C6H4N2Se (P21/c): theory against experiment

Volume. In the lab it is 12.63 Å³/atom (291 K, diffraction). Calculations give 11.81 Å³/atom with r2SCAN+D3(BJ), 11.83 Å³/atom with rVV10, 11.09 Å³/atom with PET-OMAD-S+D3(BJ) (machine-learned potential), 11.7 Å³/atom with r2SCAN+rVV10 and 11.88 Å³/atom with HSE06+D3(BJ).